Simulation summary

Crystal; Space group; System; Theory; Remark; Calculated optical energy gap [eV]; experiment
tetragonal Pb₂CsBr₅; I4/mcm, No. 140; r2SCAN+rVV10 optimized structure; r2SCAN+rVV10 with independent particles and HSE06's gap, where absorption reaches 1 per μm; by direct transitions alone, 0.32 eV above the indirect gap; 4.19; optical gap = 3.8 eV (powder, diffuse reflectance onset)
Ba3V2O8; R-3m; on the r2SCAN structure; r2SCAN with independent particles and HSE06's gap, where absorption reaches 1 per μm; by direct transitions alone, 0.17 eV above the indirect gap; 5.55; optical gap = 3.57 eV (powder, diffuse reflectance edge)
AsI₃; R3̄, No. 148; r2SCAN+rVV10 optimized structure; r2SCAN+rVV10 with independent particles and HSE06's gap, where absorption reaches 1 per μm; by direct transitions alone, 0.06 eV above the indirect gap; 2.88; band gap = 2.31 eV (90 K, indirect, optical absorption)
Na2Te; Fm-3m; on the r2SCAN+rVV10 structure; r2SCAN+rVV10 with independent particles and HSE06's gap, where absorption reaches 1 per μm; -; 2.95; -